1. Gd2Pt intermetallic [#62]: r2SCAN meta-GGA volume 25.7 Å³ per atom [experiment: volume = 25.52 Å³/atom (diffraction)]